Calculated properties

[PBEsol] Lu2GaAlO6 (space group Cm, monoclinic): heat of formation = -3.04 eV per atom
[LAK] CdSiMoO6 (space group P312, trigonal) (remark: doubtful): direction-averaged hole mass mh (harmonic mean) = 1.317 m0
[r2SCAN] LuBa2Cu3O6 (space group P4/mmm, tetragonal), (110) in-plane biaxial strain of -2%: mean density of states in a window of roughly ±0.4 eV centred on EF = 0.269 states/eV per atom, E_strain = 7.517 meV atom⁻¹, mean in-plane stress σ∥ (positive = tensile) = -4.392 GPa
[PBEsol] ZrGe2SiO8 (space group Cmmm): atomic volume = 9.8 Å³/atom
[mBJ] AlScInN3 (space group C2/m, monoclinic), C2 ordering, 57% unlike pairs: calculated band-gap energy = 2.83 eV
[PET-OMAD-S (machine-learned potential)] Cd3SnTe4 (space group Imma, orthorhombic): vt (polycrystal) = 1.770 km/s, elastic-constant Debye temperature TD = 194.3 K
[r2SCAN] Ni2AsBr (space group P3m1), at 4 GPa: DOS at EF = 0.863 states/eV per atom, avg. Fermi velocity vF = 2.170 10⁵ m/s, spin polarisation of the electronic states near the Fermi level = -52.35 %, largest atomic spin magnetic moment = 0.948 μB
[PBE] Si2N2O (space group Cmc21), -1.2% biaxial strain in the (001) plane: E_strain = 3.833 meV atom⁻¹, mean in-plane stress σ∥ (positive = tensile) = -3.714 GPa
[PBEsol] La2AgPbSi2 (space group Imm2, orthorhombic): atomic volume = 24.4 Å³/atom
[r2SCAN] AgNiHfO4 (space group Imma, orthorhombic): net spin moment = 0.14 Bohr magnetons per atom
[PBE+D3(BJ)] CsRbPbBrI5 (space group Imm2, orthorhombic) (remark: doubtful: it includes the strain energy of another functional's geometry): heat of formation = -1.16 eV per atom
[PBEsol] Ti2MoCu3 (space group P3m1, trigonal): mean density of states in a window of roughly ±0.2 eV centred on EF = 0.942 states/eV per atom
[PET-OMat-S (machine-learned potential)] ordered Ta0.5Nb0.5Ga3 (space group P4/mmm, tetragonal), (001) in-plane biaxial strain of -1.5%: atomic volume = 15.7 Å³/atom
[MS2] In2Cu (space group Fm-3m, cubic): mean density of states in a window of roughly ±0.2 eV centred on EF = 0.322 states/eV per atom, avg. Fermi velocity vF = 12.78 10⁵ m/s
[PBEsol] PdAu (space group R-3m, rhombohedral): atomic volume = 15.7 Å³/atom
[PET-OMat-S (machine-learned potential)] CoPdGeSi (space group P4mm, tetragonal) (remark: without LO-TO splitting): ω_max(Γ) = 345 cm-1
[PBEsol] MgMn2Se4 (space group Fd-3m, cubic): largest atomic spin magnetic moment = 2.299 μB
[LDA] cadmium germanium nitride (CdGeN2) (space group P3m1, trigonal), (0001) in-plane biaxial strain of +3%: atomic volume = 13.8 Å³/atom
[LDA] spinel Y2CdS4 (space group Fd-3m), -0.5% biaxial strain in the (001) plane: calculated band-gap energy = 0.77 eV
[PBEsol] Zr3HfO8 (space group Amm2), -0.75% biaxial strain in the (001) plane: lattice parameter a = 3.553 angstrom, unit cell dimension b = 7.103 angstrom, lattice constant c = 10.36 angstrom, ρ_calc = 7.368 g/cm^3, average nearest-neighbour interatomic distance = 2.064 angstrom, shortest O–neighbor distance in the first coordination shell = 2.053 angstrom
[SCAN] PtPb4 (space group P4/nbm, tetragonal), (100) in-plane biaxial strain of -2.25%: mean density of states in a window of roughly ±0.2 eV centred on EF = 0.434 states/eV per atom
[PBE+D3(BJ)] indium(II) sulfide (InS) (space group P6_3/mmc, hexagonal): atomic volume = 26.4 Å³/atom; vs experiment: InS (Pnnm): volume 23.29 Å³/atom (diffraction)
[PET-OMAD-S (machine-learned potential)] Al3B3N4Sb2 (space group Cm, monoclinic) (remark: without LO-TO splitting): ω_max(Γ) = 1172 cm-1
[PBEsol] plumbous oxide (PbO), 2D sheet: CBM depth below vacuum = 2.08 eV
[PBEsol] magnesium diiodide (MgI2), 2D sheet, uniaxially strained in-plane by -0.8%, normal to a shortest lattice vector: frequency of the lowest Γ-point optical mode (negative values denote imaginary frequencies) = 62.60 cm-1
[r2SCAN] ScYN2 (space group P4/mmm, tetragonal): incompressibility = 186 GPa
[r2SCAN] GaAlNSb (space group P3m1): heat of formation = -0.12 eV per atom
[PBE] Y2GeSiO7 (space group Cm, monoclinic), (010) in-plane biaxial strain of -0.75%: lattice parameter a = 6.929 angstrom, unit cell dimension b = 9.227 angstrom, lattice constant c = 4.857 angstrom, ρ_calc = 4.274 g/cm^3, average nearest-neighbour interatomic distance = 1.793 angstrom, shortest Ge–neighbor distance in the first coordination shell = 1.752 angstrom
[PBE] 10H-carborundum (space group P3m1, trigonal): calculated band-gap energy = 2.00 eV; vs experiment: SiC (6H, P63mc): band gap 2.86 eV (300 K)
[SevenNet-0 (machine-learned potential)] HfZrNi6B (space group P4mm, tetragonal) (remark: without LO-TO splitting): ω_max(Γ) = 599 cm-1
[PBEsol] VW (space group Cmmm, orthorhombic), (001) in-plane biaxial strain of -1%: atomic volume = 14.3 Å³/atom
[rSCAN] Ba2ZrTiO6 (space group P4/mmm, tetragonal): calculated band-gap energy = 2.18 eV; vs experiment: Ba2ZrTiO6 (alloy, Pm-3m): band gap 3.3 eV (diffuse reflectance)